CdI2-type HfSe2: theory against experiment

Density. Calculations give 7.64 g/cm³ with vdW-DF-cx, 7.31 g/cm³ with optB88-vdW, 7.56 g/cm³ with vdW-DF3-opt2, 7.38 g/cm³ with r2SCAN+D3, 7.49 g/cm³ with optB86b-vdW, 7.24 g/cm³ with r2SCAN+D4, 7.424 g/cm³ with r2SCAN+D3(BJ), 7.01 g/cm³ with r2SCAN, 7.692 g/cm³ with PBE+D3(BJ), 7.227 g/cm³ with rVV10, 7.3 g/cm³ with HSE06+D3, 7.38 g/cm³ with r2SCAN+rVV10 and 7.495 g/cm³ with rev-vdW-DF2. In the lab it is 7.46 g/cm³.

Direct gap. Calculations give 1.77 eV with r2SCAN+rVV10, 1.38 eV with optB86b-vdW, 1.38 eV with PBE, 1.71 eV with r2SCAN, 2.52 eV with GW (G0W0 from r2SCAN), 1.96 eV with HSE03, 1.79 eV with r2SCAN+D4, 2.07 eV with GW (G0W0 from PBEsol), 1.79 eV with r2SCAN+D3(BJ), 1.31 eV with LDA, 2.16 eV with GW (G0W0 from PBE), 1.45 eV with TPSS, 2.19 eV with HSE06 and 2.31 eV with r2SCANh. Experiment gives 2.02 eV (smallest direct gap, 1T, reflectivity).

Electronic dielectric constant. Calculations give 8.67 with HSE06, 9.49 with r2SCAN and r2SCAN+rVV10, 9.37 with r2SCAN+rVV10 shifted to the HSE06 gap, 9.5 with r2SCAN, 9.49 with r2SCAN+rVV10 and r2SCAN and 12.67 with PBE+D3(BJ). Experiment gives 7.25 (in the basal plane, FTIR micro-reflectance) and 8.05 (in the basal plane, infrared reflectivity).

Band gap. Calculations give 0.27 eV with PBE, 0.91 eV with mBJ, 1.50 eV with GW (G0W0 from r2SCAN), 0.21 eV with LDA, 0.78 eV with vdW-DF2, 0.20 eV with PBEsol, 0.77 eV with GW (G0W0 from LDA), 0.21 eV with AM05, 1.26 eV with GW (G0W0 from HSE06), 0.59 eV with r2SCAN, 1.81 eV with PBE0, 0.87 eV with GW (G0W0 from PBEsol), 0.96 eV with GW (G0W0 from PBE) and 0.93 eV with HSE06. In the lab it is 1.1 eV.

Lattice constant c. Calculations give 6.332 Å with HSE06+D3, 6.171 Å with rev-vdW-DF2, 6.199 Å with r2SCAN+D3(BJ), 6.081 Å with PBE+D3(BJ), 6.207 Å with r2SCAN+rVV10 and 6.201 Å with rVV10. In the lab it is 6.14 Å (1T), 6.146 Å (C6), 6.159 Å (octahedral coordination) and 6.16 Å (X-ray diffraction).

Static dielectric constant. Calculations give 43 with PBE+D3(BJ), 31.2 with r2SCAN and r2SCAN+rVV10 and 29.2 with r2SCAN. Experiment gives 38.2 (in the basal plane, infrared reflectivity).